InAl6P7 in R3m, -2% uniaxial strain along [11-20]
functional: SevenNet-l3i5 (machine-learned potential)
volume: 21.3 Å³ per atom

Au2InAsSe4 in I-4
functional: HSE06
volume: 27.5 Å³ per atom

Pt2Al in Pmma, -2% biaxial strain in the (100) plane
functional: r²SCAN
volume: 14.3 Å³ per atom

ZrTiNi2Si2 in R3m
functional: SevenNet-0+D3(BJ) (machine-learned potential)
volume: 15.2 Å³ per atom

Cu2ZnTiS2Se2 in Fmm2
functional: PBEsol
volume: 19.8 Å³ per atom

scheelite-type CaMoO4
functional: BEEF-vdW
volume: 13.7 Å³ per atom
experiment: volume = 12.98 Å³/atom (diffraction)

C10H6Cl2N2O4 in P-1
functional: rVV10
volume: 11.5 Å³ per atom
experiment: volume = 12.31 Å³/atom (275 K, diffraction)

Rb4AuI2Cl in P2/m
functional: r²SCAN
volume: 44.6 Å³ per atom

Mo5Fe3 in Cmmm
functional: MACE-MPA-0 (machine-learned potential)
volume: 14.2 Å³ per atom

bcc Nb, -3% uniaxial strain along [001]
functional: r²SCAN
volume: 17.9 Å³ per atom
experiment: unstrained Nb (Im-3m): volume = 18.56 Å³/atom (diffraction)

Mo4GaGeC2 in P-6m2, -3% uniaxial strain along [0001]
functional: PET-MAD-S 1.6 (machine-learned potential)
volume: 13.2 Å³ per atom

ordered Ta2Al0.5Ga0.5 in Cmmm
functional: PET-OMat-S (machine-learned potential)
volume: 17.4 Å³ per atom

Zr2S in P6_3/mmc, at 2.5 GPa
functional: PBEsol
volume: 19.4 Å³ per atom

In8Al2P8BiSb in Pm, -2% biaxial strain in the (010) plane
functional: r²SCAN
volume: 25.9 Å³ per atom

Pb3Se4 in Pbam
functional: PBEsol
remark: doubtful: it relaxed to a cell whose proportions differ from the given one's by over 8%
volume: 28.0 Å³ per atom

C10H10O4S2 in P-1, at 2 GPa
functional: rVV10
volume: 9.0 Å³ per atom
experiment: C10H10O4S2 (P-1) at ambient pressure: volume = 10.29 Å³/atom (296 K, diffraction)

La4PdAuSn8 in Cm
functional: r²SCAN
volume: 27.7 Å³ per atom

Hf4Co2NiPt in Pm, at 10 GPa
functional: PBEsol
volume: 15.3 Å³ per atom

Sc2Cu2Al in P4/mbm
functional: PBEsol
volume: 16.7 Å³ per atom

Ge4Sn4S2Te5Se in P2/m, +1.5% biaxial strain in the (001) plane
functional: r²SCAN
volume: 27.2 Å³ per atom

Ag3InSn3Bi in Pmm2
functional: PBEsol
volume: 23.4 Å³ per atom

BaSrLaNbO6 in Cm
functional: PBEsol
volume: 15.4 Å³ per atom

BaAuP in P-6m2, +1% uniaxial strain along [0001]
functional: PBEsol
volume: 25.0 Å³ per atom

CsCl-type TiAu
functional: LDA
remark: doubtful
volume: 16.3 Å³ per atom
experiment: volume = 17.23 Å³/atom (diffraction)